First-principles data

monoclinic potassium lithium thorium oxide (K2Li2ThO4) in C2/m, monoclinic by r²SCAN => volume 15.9 Å³ per atom
orthorhombic AgPSe in Pnma, orthorhombic by GGA-PBEsol => density of states within about 0.4 eV of the Fermi level 0.162 states/eV per atom, shear modulus (Hill average) 16.37 GPa, Young's modulus (Hill average) 44.91 GPa, Poisson's ratio (Hill average) 0.372, longitudinal speed of sound in a polycrystal 3.825 km/s, transverse speed of sound in a polycrystal 1.729 km/s
cubic Hf3N4 by GW (G₀W₀@r²SCAN) => calculated smallest direct gap 1.625 eV; vs measured: band gap = 1.8 eV (at an unstated temperature, by x-ray absorption and emission)
rhombohedral strontium lanthanum tin oxide (SrLa2SnO6) in R-3, rhombohedral, -4.5% uniaxial strain along [11-20], other dimensions held by GGA-PBEsol => energy relative to the unstrained cell 20.82 meV/atom, uniaxial stress, positive in tension -9.770 GPa
tetragonal Ta-Cu-Ga compound Ta4CuGa in I422, tetragonal by HSE => elastic constant C33 390.6 GPa, elastic constant C44 114.8 GPa, Poisson's ratio (Hill average) 0.277, longitudinal speed of sound in a polycrystal 4.954 km/s, transverse speed of sound in a polycrystal 2.750 km/s, elastic Debye temperature 359.0 K
rhombohedral yttrium indium copper oxide (Y3InCu4O8) in R-3m, rhombohedral by GGA-PBEsol => shear modulus (Hill average) 33.85 GPa, Young's modulus (Hill average) 93.28 GPa, elastic constant C11 178.9 GPa, elastic constant C12 72.09 GPa, elastic constant C13 99.88 GPa, elastic constant C33 290.8 GPa
Ti2ZnN MAX phase, +1.2% uniaxial strain along [1-100] by MACE-MPA-0 (machine-learned potential) => lowest optical phonon at the zone centre (negative if imaginary) 69.37 cm⁻¹
Cd2MnI5Cl in Cm, +3% uniaxial strain along [100] by DFT-LDA => magnetic moment 0.56 μB per atom
LaZrPd2 in P4/mmm by rev-vdW-DF2 (remark: doubtful: it includes the strain energy of another functional's geometry) => formation energy -0.68 eV per atom
cubic gadolinium scandium oxide (Gd3ScO) in Pm-3m, cubic by HSE (remark: not the ground state; without LO-TO splitting) => highest zone-center phonon 254 cm⁻¹
tetragonal Mg-Zr-Zn compound Mg2Zr2Zn in I4/mmm, tetragonal by HSE => density of states within about 0.2 eV of the Fermi level 0.542 states/eV per atom
orthorhombic ordered Ga0.2Sc0.8N in Imm2, orthorhombic by AM05 => hole mass (harmonic mean over directions) 2.445 m_e
tetragonal Ti-Zr-In compound TiZrIn in I4mm, tetragonal, on the lattice of ScZrIn by HSE => density of states within about 0.2 eV of the Fermi level 0.591 states/eV per atom, mean Fermi velocity 4.232 10⁵ m/s
CuPS4 in P-1 by AK13 => hole mass (harmonic mean over directions) 2.938 m_e
trigonal ordered Ga0.75Al0.25As0.5Sb0.5 in P3m1, trigonal by rVV10 (remark: doubtful: it includes the strain energy of another functional's geometry) => formation energy -0.21 eV per atom
Sr2Mn2OTe2F2 in I4/mmm, -0.5% uniaxial strain along [110] by EV93 => largest spin moment on one atom 4.229 μB